zincite (ZnO), +1.5% (0001) biaxial strain; PET-MAD-S 1.6 (machine-learned potential) (remark: without LO-TO splitting); highest phonon wavenumber at q = 0 (without LO–TO splitting): 531 cm^-1 [lab value: ZnO (P63mc): highest zone-centre phonon = 552 cm⁻¹ (the silent B1 mode, at 10 K, by inelastic neutron scattering, on a single crystal)]
ZnLu₆GeC₂ (P4/mmm); PET-MAD-S 1.6 (machine-learned potential) (remark: without LO-TO splitting); highest phonon wavenumber at q = 0 (without LO–TO splitting): 561 cm^-1